Computed values

ZrMo2Se4Te2 (Cm), +3% biaxial strain in the (010) plane | HISS+SOC | computed band gap: 0.00 eV
Cu3GaTe4 (I-42m, #121), constrained to the Ag3GaTe4 lattice | PET-OMat-S (machine-learned potential) | single-crystal elastic constant C44: 17.17 GPa | VRH Poisson's ratio: 0.245 | isotropic aggregate V_P: 2.749 km s⁻¹ | speed of sound (shear waves, polycrystal): 1.597 km s⁻¹ | Debye temperature Θ_D from the average sound velocity: 166.8 K
Lu2WMo (P4mm, #99), constrained to the Sc2WMo lattice | BEEF-vdW | average DOS within approximately ±0.2 eV of the Fermi level: 0.763 states/eV per atom | ⟨v_F⟩: 3.700 10⁵ m/s
PtCo3Al4 (P4/mmm) | GGA-PBEsol | formation energy per atom: -0.70 eV per atom
LaZnAl2Sn (I4mm, #107) | optB86b-vdW (remark: doubtful: it includes the strain energy of another functional's geometry) | formation energy per atom: -0.40 eV per atom
SrLi2Au2Al2 (R-3m) | PET-OMat-S (machine-learned potential) | min. optical phonon freq. at Γ (imag. as negative): 34.29 cm^-1
Sc2HfZr3Al6 (C2, #5), ordering with Imm2 symmetry, 33% of pairs unlike | PET-MAD-S 1.6 (machine-learned potential) | volume: 19.1 Å^3/atom
YIn3AlN5 (Imm2, #44) | HSE | effective mass of electrons: 0.16 m_0
BaTiO3 (I4/m, #87) | SevenNet-0 (machine-learned potential) | volume: 15.9 Å^3/atom; vs expt.: BaTiO3 (R3m): volume 12.84 Å³/atom (diffraction)
Sc3As2Te (P-3m1, #164) | LDA+SOC | computed band gap: 0.00 eV
BiSeI (P21/m, #11), (100)-plane biaxial strain: +1% | DD-RSH-CAM | computed minimum vertical band gap: 2.165 eV; vs expt.: BiSeI (Pnma): smallest direct gap 1.39 eV (film, room-temperature photoluminescence peak)
PtMoO4 (P21212, #18) | LDA | average DOS within approximately ±0.4 eV of the Fermi level: 0.542 states/eV per atom
MgCo6As4 (P-6m2, #187) | PET-OMat-S (machine-learned potential) | formation energy per atom: -0.29 eV per atom
Mg2CdGeS4 (Cm, #8), (001)-plane biaxial strain: +3% | r²SCAN+rVV10 | strain component in the direction normal to (001): -1.605 %
AmBr3 (P63/m, #176) | GGA-PBEsol | crystal density: 7.062 g cm⁻³ | mean NN distance: 2.969 Å | lattice constant a: 7.879 Å | cell parameter along the c axis: 4.223 Å | average distance from the Br site to its 11 nearest neighbors: 3.376 Å; vs expt.: AmBr3 (orthorhombic, Cmcm): density 6.85 g/cm³ (298 K)
Hf2NbSe3Te3 (P3m1, #156), (0001)-plane biaxial strain: -2% | HSE | average DOS within approximately ±0.2 eV of the Fermi level: 0.311 states/eV per atom
BiNbO4 (Cmc21), +2% uniaxial strain along [100] | GGA-PBEsol (remark: doubtful) | effective mass of electrons: 0.75 m_0
Co3Ni3Ge2Si4 (Pm, #6), at a pressure of 4 GPa | BEEF-vdW | computed band gap: 0.00 eV
BaCuZnGe2 (I-4m2) | GGA-PBEsol (remark: without LO-TO splitting) | highest optical phonon frequency at Γ: 198 cm^-1
Mg4Be3S6Se (R3m, #160) | PET-OMat-S (machine-learned potential) | min. optical phonon freq. at Γ (imag. as negative): 36.72 cm^-1
Ta8AlP3 (P422, #89) | LDA | average DOS within approximately ±0.4 eV of the Fermi level: 0.624 states/eV per atom
HfMnPt2 (P4/mmm, #123) | PET-OMat-S (machine-learned potential) | bulk modulus: 149 GPa
WMoIr2Co4 (Amm2, #38), (001)-plane biaxial strain: -0.5% | r²SCAN | average DOS within approximately ±0.2 eV of the Fermi level: 0.513 states/eV per atom | spin polarization near the Fermi level: 15.68 % | max. atomic spin moment m_s: 1.157 Bohr magnetons
L21 MgNi2Sb | LDA (remark: doubtful: it includes the strain energy of another functional's geometry) | formation energy per atom: -0.26 eV per atom